First-principles data

compound & space group & method & remark & highest zone-center phonon frequency [cm⁻¹] & expt. \\
\hline
defect chalcopyrite cadmium selenogallate & - & DFT (PBEsol) & without LO-TO splitting & 253 & highest zone-centre phonon 257 cm⁻¹ (single crystal, room-temperature Raman) \\
caesium hexachlorogermanate & Fm-3m & DFT (PBEsol) & without LO-TO splitting & 295 & - \\